Q: What does rSCAN give for O3-sodium ferrite (remark: not the ground state)?
A: The magnetic moment is 1.25 μB per atom.
In the lab, it shows a saturation moment per atom of 1.25 μB (in a saturating field, pulsed-field magnetization to 25 T).

Q: What does GGA-PBEsol give for Ti3Co3Ge2Si (P-6) (-1% biaxial strain in the (0001) plane)?
A: The electronic DOS in a window of about ±0.2 eV centered on the Fermi energy is 0.726 states/eV per atom, the total energy per atom referenced to zero strain is 2.256 meV/atom and the average in-plane stress (tensile positive) is -2.932 GPa.

Q: What does optB88-vdW give for tausonite (STO) (uniaxially strained by +1.5% along [111])?
A: The average volume per atom is 12.2 Å³ per atom.
Experimentally, unstrained SrTiO3 (Pm-3m) has a volume of 11.91 Å³/atom (diffraction).

Q: What does PET-MAD-S 1.6 (machine-learned potential) give for intermetallic PtCu₃Al₄ (P4/mmm) ((001) in-plane biaxial strain of +1.5%)?
A: The total energy per atom referenced to zero strain is 1.991 meV/atom and the average in-plane stress (tensile positive) is 1.648 GPa.

Task: estimate the GGA-PBEsol result for AsCMg₂Y (P4mm) (remark: doubtful: it relaxed to a cell whose proportions differ from the given one's by over 8%).
Answer: lowest zone-center optical phonon frequency (negative if imaginary) 58.86 cm-1

Task: estimate the GGA-PBEsol result for the zirconium molybdenum nitride ZrMoN₂ (P3̄m1) (P3̄m1 configuration, 62% heteroatomic pairs).
Answer: electronic DOS in a window of about ±0.4 eV centered on the Fermi energy 0.410 states/eV per atom and total energy with respect to the P3̄m1 configuration with 25% unlike-atom pairs -36.81 meV/atom

Q: What does GGA-PBE give for hcp Co (P63/mmc) (+2% biaxial strain in the (0001) plane)?
A: The magnetic moment is 1.60 μB per atom.
As measured, unstrained Co (P63/mmc) has a saturation moment per atom of 1.72 μB (extrapolated to 0 K).

Q: What does SevenNet-0 (machine-learned potential) give for AuAlZr2O6 (Pmm2)?
A: The formation energy per atom is -2.39 eV per atom.

Q: What does r2SCAN meta-GGA give for intermetallic CoNi₂ (P3̄m1) (applied [11̄00]–[0001] shear of +2.25%)?
A: The electronic DOS in a window of about ±0.2 eV centered on the Fermi energy is 1.010 states/eV per atom, the average Fermi velocity is 3.578 10⁵ m/s, the spin polarisation of the electronic states near the Fermi level is -72.86 %, the maximum atom-resolved spin moment is 1.915 Bohr magnetons, the total energy per atom referenced to zero strain is 1.214 meV/atom and the shear stress is 1.643 GPa.

Task: estimate the GGA-PBE result for the calcium chromium rhenium selenide Ca₃CrReSe₇ (I4mm).
Answer: electronic DOS in a window of about ±0.4 eV centered on the Fermi energy 0.538 states/eV per atom, spin polarisation of the electronic states near the Fermi level 12.01 % and maximum atom-resolved spin moment 3.239 Bohr magnetons

Q: What does PBE+SOC give for intermetallic MgIn₃ (Pm3̄m)?
A: The electronic DOS in a window of about ±0.2 eV centered on the Fermi energy is 0.395 states/eV per atom and the average Fermi velocity is 12.62 10⁵ m/s.

Task: estimate the GGA-PBEsol result for HgPbSSe (Pmm2).
Answer: average volume per atom 31.6 Å³ per atom

Q: What does CHGNet 0.3.0 (machine-learned potential) give for Nb2InC MAX phase (P63/mmc) (+1.5% biaxial strain in the (11-20) plane)?
A: The total energy per atom referenced to zero strain is 2.340 meV/atom and the average in-plane stress (tensile positive) is 1.533 GPa.

Q: What does GGA-PBEsol give for S₄Se₄SnZn₇ (Cmmm)?
A: The crystal density is 5.917 g/cc, the mean nearest-neighbor separation is 2.570 angstrom, the lattice parameter along the a axis is 7.400 angstrom, the unit-cell parameter b is 14.82 angstrom, the lattice parameter c is 5.223 angstrom and the mean bond length between the Zn site and its 6 nearest neighbours is 2.606 angstrom.

Task: estimate the PET-MAD-S 1.6 (machine-learned potential) result for the gold zinc tin sulfide Au₂ZnSnS₄ (I4̄2m).
Answer: formation energy per atom -0.33 eV per atom

Q: What does GGA-PBE give for EuCo2Al9 (P6/mmm) (+4.5% uniaxial strain along [1-100])?
A: The lattice parameter along the a axis is 8.120 angstrom, the lattice parameter c is 3.845 angstrom, the crystal density is 3.993 g/cc, the mean nearest-neighbor separation is 2.523 angstrom, the d_min(Eu–first shell) is 3.476 angstrom and the distance from europium to the furthest atom in its first coordination sphere is 4.060 angstrom.
In the lab, unstrained EuCo2Al9 (P6/mmm) shows a = 7.865, c = 3.898 Å (293 K, diffraction).